compound  space group  system  method  remark  result  experiment
Y4MnFe2B6  R-3m  -  PBE  -  maximum site-projected spin moment 3.700 μB  -
rubidium manganese telluride Rb2MnTe2  Ibam  -  PBE  -  maximum site-projected spin moment 4.116 μB  -
bismuth iron aluminum oxide Bi2FeAlO6  R-3  -1% biaxial strain in the (0001) plane  r2SCAN  -  maximum site-projected spin moment 4.113 μB  -
Fe5GaC2  I4/mcm  -  PBE  -  maximum site-projected spin moment 1.970 μB  -
rhombohedral BiFeO3  R3c  +1.5% biaxial strain in the (0001) plane  PBEsol  -  maximum site-projected spin moment 3.631 μB; strain energy 4.821 meV per atom; mean biaxial stress (tension positive) 4.463 GPa  BiFeO3 (R3c): ordered moment 3.9 μB (for Fe, give or take 0.2, including the spin that spreads onto neighbouring oxygen, at 5 K, by inelastic neutron scattering, on a single crystal)
manganese cadmium telluride MnCdTe2  R3m  spins alternating (10-10) planes  PBE  -  maximum site-projected spin moment 4.765 μB  -
strontium cobalt palladium phosphide Sr4CoPd4P5  Cmcm  -  PBE  -  maximum site-projected spin moment 0.470 μB  -
hafnium molybdenum oxide HfMoO4  P4/mmm  -  PBEsol  not the ground state  maximum site-projected spin moment 1.731 μB  -